Calculated properties

[r²SCAN] NbWIr6 (P-6m2): lattice constant a = 5.530 Å, c-axis lattice parameter = 4.418 Å
[r²SCAN] Hf2MoPt (Fm-3m), point defect Zr_Hf, with 25% zirconium: lattice constant a = 6.586 Å, mean dopant–neighbour distance over the 8 closest atoms = 2.859 Å, atomic volume change ΔΩ/Ω_0 = 0.814 %
[r²SCAN] MgZnSiO4 (Pmc21), point defect Ag_Mg, 1/4 substitution: lattice constant a = 2.792 Å, b = 5.004 Å, c-axis lattice parameter = 9.248 Å, mean dopant–neighbour distance over the 6 closest atoms = 2.252 Å, atomic volume change ΔΩ/Ω_0 = 2.395 %
[r²SCAN] Sc4Ir2Zn (C2/m): lattice constant a = 7.941 Å, b = 4.595 Å, c-axis lattice parameter = 7.780 Å, crystallographic density D_x = 7.835 g/cm³, ⟨d_NN⟩ = 2.739 Å, average distance from Zn to its 14 nearest neighbors = 2.990 Å
[r²SCAN] La5Ag3 (P4/mmm), Sr substituting for La (next to 8 Ag and 6 La), 1 in 20: lattice constant a = 3.848 Å, c-axis lattice parameter = 16.21 Å, mean dopant–neighbour distance over the 14 closest atoms = 3.592 Å, atomic volume change ΔΩ/Ω_0 = 0.291 %
[r2SCAN+D3(BJ)] Ta2PdSe6 (C2/m): lattice constant a = 12.56 Å, b = 3.382 Å, c-axis lattice parameter = 10.48 Å; vs observed: a = 12.418, b = 3.369, c = 10.395 Å (layered monoclinic, single crystal, 100 K, synchrotron single-crystal XRD, on the paper's own axes)
[HSE] monoclinic La2MnNiO6: lattice constant a = 5.483 Å, b = 5.468 Å, c-axis lattice parameter = 9.460 Å; vs observed: a = 5.464, b = 5.512 Å (powder X-ray diffraction, on the paper's own axes)
[r²SCAN] CoAl5 (I4/mcm): lattice constant a = 6.224 Å, c-axis lattice parameter = 9.477 Å